Simulation summary

1. alpha-cristobalite GeO2 (P41212), at 300 K: r2SCAN lattice thermal conductivity κL in the a direction 5.5 W m-1 K-1, κ_lat (b axis) 5.5 W m-1 K-1, κ_lat (c axis) 9.1 W m-1 K-1 [lab value: GeO2 (P42/mnm): thermal conductivity 52.9 W/(m K) (film, 1100 nm, along c, 300 K, time-domain thermoreflectance)]
2. orthorhombic CdBeTe2 (Pmc21): r2SCAN+rVV10 avg. on-site spring constant k of Cd 86 N/m, avg. on-site spring constant k of Be 88 N/m, avg. on-site spring constant k of Te 120 N/m